formula  space group  case  functional  remark  result  expt.
BaCrO₄  Pnma  -  r2SCANh  -  cell volume per atom 15 Å³ per atom  volume 15.38 Å³/atom (diffraction)
AgSbO3  Fd-3m  -  DFT-PBEsol  -  cell volume per atom 14 Å³ per atom  volume 13.44 Å³/atom (298 K, diffraction)
TlAgSe₂  P-31m  -  DFT-HSE06  -  unit-cell parameter a 10.329 Å; c lattice constant 7.324 Å  a = 9.7, c = 8.25 Å (diffraction)
spinel HgCr₂S₄  -  -  OFR2  -  calculated energy gap 0.0 eV  optical gap 1.4 eV (optical absorption edge)
C  Fd-3m  -  DFT-r2SCAN  -  static relative permittivity 6  static permittivity 5.68 (diamond, at 1 GHz)
Li₂B₄O₇  I4₁cd  -  B3LYP  -  formation enthalpy -2.7 eV per atom  formation enthalpy -803.6 kcal/mol (polycrystal, 298 K, solution calorimetry)
Zn2SiO4  R-3  -  optB86b-vdW  -  calculated energy gap 2.9 eV  band gap 5.4 eV (willemite)
KYbSiS4  P21  on the r2SCAN structure  CAM-B3LYP  -  calculated minimum vertical gap between the valence and conduction bands 4.89 eV  -
α-Cs3Sb2Cl9  P321  -  BEEF-vdW  -  formation enthalpy -1.6 eV per atom  -
LiI  Fm-3m  -  B3LYP  -  formation enthalpy -1.4 eV per atom  formation enthalpy -270.3 kJ/mol (cubic, 298 K)
rhombohedral LaAlO3  R-3c  -  r2SCAN+D4  -  formation enthalpy -3.7 eV per atom  formation enthalpy -1801.6 kJ/mol, or -3.7345 eV/atom (perovskite, 298 K)
Nd₄InSbS₉  P4₃2₁2  -  PBE0  -  unit-cell parameter a 10.200 Å; c lattice constant 27.939 Å  a = 10.072, c = 27.829 Å (293 K, diffraction)
NaBrO3  P213  -  SCAN  -  K0 36 GPa  bulk modulus 30.8 GPa (298 K, adiabatic)
PtPb  P6₃/mmc  -  optB86b-vdW  -  formation enthalpy -0.2 eV per atom  formation enthalpy -69 kJ/mol (give or take 0.034, by direct synthesis calorimetry)
alpha-BeCl₂  Ibam  -  revTPSS  it relaxed far from the starting structure  cell volume per atom 35 Å³ per atom  volume 22.58 Å³/atom (diffraction)
PrPt2  Fd-3m  -  SCAN  -  unit-cell parameter a 7.717 Å  a = 7.711 Å (MgCu2 type)
rock-salt CaSe  Fm-3m  -  DFT-r2SCAN  -  formation enthalpy -2.3 eV per atom  formation enthalpy -368.2 kJ/mol (single crystal, 298 K)
HoPt₃  Pm-3m  -  OFR2  -  unit-cell parameter a 4.056 Å  a = 4.058 Å (ordered Cu3Au type)
L12 Cu₃Au  -  -  DFT-HSE06  -  elastic tensor component C33 164 GPa; elastic tensor component C44 66.9 GPa; elastic tensor component C66 66.9 GPa  C44 66.3 GPa (fcc, single crystal, ordered)
Zn₃As₂  P4₂/nmc  -  optB88-vdW  -  cell volume per atom 21 Å³ per atom  volume 20.33 Å³/atom (diffraction)
La₅Si₃  I4/mcm  -  HSE06+D3  -  site-resolved spin magnetic moment of La 0.13 μB  -
Zr₂SnC MAX phase  -  -  DFT-r2SCAN  -  aggregate shear modulus 86.7 GPa; E (polycrystalline average) 215 GPa; orientation-averaged Poisson's ratio 0.238; elastic tensor component C11 241 GPa; elastic tensor component C12 68.9 GPa; elastic tensor component C13 91.6 GPa  Young's modulus 178 GPa
Pd₂ZrGa  Fm-3m  -  HSE06+D3  -  cell volume per atom 16 Å³ per atom  -
TlBiTe₂  R-3m  -  optB88-vdW  -  formation enthalpy -0.3 eV per atom  -